Calculated properties

A sheet of In2SeS in P63mc (1 layer) was studied in r²SCAN+D3(BJ)-ATM+SOC, where its hole conductivity effective mass (directional harmonic mean) equals 4.677 m0.
Within WC, BaSrHfS4 in P21/m, No. 11 is found to have a calculated band-gap energy of 2.42 eV.
In the lab, AgTl3Te2 (P21/c) shows a formation enthalpy of -147.3 kJ/mol (298 K, EMF). AgTl3Te2 in P21/c, No. 14 was studied in PET-OMat-S (machine-learned potential), where its enthalpy of formation equals -0.28 eV atom⁻¹.
Within PBEsol+D3, MgCd3S3Te in Cm, No. 8 is found to have a calculated largest energy gap near the Fermi level of 0.620 eV and a calculated energy separation between the highest filled and lowest empty states of 0.620 eV.
Sb_Ga in SC16 GaAs (on 1 of 32 sublattice sites) was studied in MACE-MPA-0 (machine-learned potential), where its substitution energy equals 0.67 eV.
Within DFT (PBEsol), a (001)-oriented slab of Mg5In2Sn2 (slab thickness of about 12 Å, indexed in the ordered cell, In atoms nearest the surface replaced with Ga) is found to have a ⟨dNN⟩ of 2.950 Å, a vertical distance between the top and bottom atoms of 10.12 Å and a distance from a substituent to the closest unsubstituted atom of the slab of 2.840 Å.
Within HSE06 hybrid DFT, a neutral Ir vacancy (site 2 of 2) in Ir3Pt in I4/mmm (32-atom cell, Pt-rich) (remark: doubtful: it includes the strain energy of another functional's geometry) is found to have a formation energy E_f of 1.40 eV.
Within PET-OMat-S (machine-learned potential), a neutral Ru vacancy in Ca2MgRuO6 in C2/m (40-atom cell, from the pure elements) is found to have a formation energy E_f of 9.37 eV.
Within HSE06 hybrid DFT, the (110) surface of ZrMoO4 in I41/amd (8.8 Å film) is found to have a CBM depth below vacuum of 2.42 eV.
Within rSCAN, SrCa3Zr4O12 in Pm, No. 6 is found to have a 50th-percentile optical transition energy of 8.759 eV.
Within TASK, the (010) surface of orthorhombic ZnSnN2 in Pna21 (10.1 Å film) is found to have a CBM depth below vacuum of 4.32 eV.
Within DFT-LDA, Ti4GaAlN2 in P-6m2, No. 187 is found to have a DOS within ~0.4 eV of EF of 0.441 states/eV per atom.
Co5PdCu2O2 in I4/mmm, No. 139 was studied in PBEsol+DMFT, where its largest persistent d-electron local moment in the paramagnet equals 1.166 μB, its maximum instantaneous local moment of a d shell equals 1.649 μB and its effective mass enhancement equals 5.005.
Within HSE06 hybrid DFT, a (001)-oriented NaP surface in P212121, No. 19 (10.0 Å slab) is found to have a CBM depth below vacuum of 1.22 eV.
a (110)-oriented Y4RuCu3 surface in P4/mmm, No. 123 (12.0 Å slab) was studied in DFT-LDA, where its work function Φ equals 2.93 eV.
Within r2SCAN meta-GGA, neutral V_S (site 2 of 4) in HgZn4S4Se in Cm, No. 8 (30-atom supercell) is found to have an average outward breathing displacement of the defect's nearest neighbours of -0.360 Å and a largest displacement of a host atom of 0.599 Å.
K_Ba (12-fold site) in Ba8Sr6Ir in R-3, No. 148 (on 1 of 16 sublattice sites) was studied in r2SCAN meta-GGA, where its cell parameter a equals 11.80 Å, its lattice constant c equals 21.88 Å, its average of the 12 shortest interatomic distances from the doping site equals 4.500 Å and its relative variation of the volume per atom equals 0.274 %.
Within r²SCAN+SOC, Sn substituting for In (site 1 of 2) in Au12CuIn3 in P4/mmm (1 in 6) (remark: doubtful: it includes the strain energy of another functional's geometry) is found to have a substitution energy of 0.70 eV.
Within PBEsol+DMFT, Co10CuNi in Cm, No. 8 is found to have a largest persistent d-electron local moment in the paramagnet of 0.909 μB, a maximum instantaneous local moment of a d shell of 1.639 μB and an effective mass enhancement of 2.294.
TiTaW in P3m1, No. 156 was studied in SevenNet-0 (machine-learned potential), where its enthalpy of formation equals -0.16 eV atom⁻¹.
Ba2CuAsO in P21/m was studied in r²SCAN+rVV10, where its hole conductivity effective mass (directional harmonic mean) equals 0.420 m0.
Within DFT (PBEsol), a neutral La-on-Tl antisite (site 1 of 2) in RbLaTl2I6 in R3 (30-atom cell, from the pure elements) is found to have a formation energy E_f of -0.11 eV.
Neutral V_Al in LuAlSi in Cmcm, No. 63 (36-atom supercell) was studied in r2SCAN meta-GGA, where its average outward breathing displacement of the defect's nearest neighbours equals -0.021 Å and its largest displacement of a host atom equals 0.073 Å.
Neutral V_O in SrTiO3 in R-3c, No. 167 (40-site supercell, all Δμ = 0 relative to the elemental phases) was studied in r2SCAN meta-GGA, where its formation energy E_f equals 5.77 eV.
a (010)-oriented AuGaSe2 surface in Pna21, No. 33 (12.8 Å slab) was studied in HSE06 hybrid DFT, where its ionization energy equals 6.17 eV.
Within HSE06 hybrid DFT, neutral Ag_Sn (site 5 of 5) in Au4AgCu2Sn5 in P3m1, No. 156 (36-site supercell, all Δμ = 0 relative to the elemental phases) (remark: doubtful: it includes the strain energy of another functional's geometry) is found to have a formation energy E_f of 0.49 eV.
a (110)-oriented AuAg8 surface in I4/mmm, No. 139 (12.2 Å slab) was studied in DFT-LDA (remark: doubtful: it includes the strain energy of another functional's geometry), where its specific surface energy equals 1.31 J/m^2.
Within HSE06 hybrid DFT, Ga6PSb4As in C2, No. 5 is found to have an enthalpy of formation of -0.30 eV atom⁻¹.
Li5RuO4 in C2/m was studied in r2SCAN meta-GGA, where its volume equals 10.0 Å³ per atom.
Within HSE06 hybrid DFT, O_N (site 4 of 6) in ScGa2Al3N6 in P3m1, No. 156 (on 1 of 18 sublattice sites) is found to have a calculated largest energy gap near the Fermi level of 3.422 eV and a calculated energy separation between the highest filled and lowest empty states of 0.000 eV.
TiSe3 in P21/m was studied in rev-vdW-DF2, where its volume equals 21.2 Å³ per atom.
Ru_Co (site 2 of 2) in CaCo2P2 in P3221, No. 154 (on 1 of 12 sublattice sites) was studied in HSE06 hybrid DFT (remark: doubtful: it includes the strain energy of another functional's geometry), where its substitution energy equals -0.42 eV.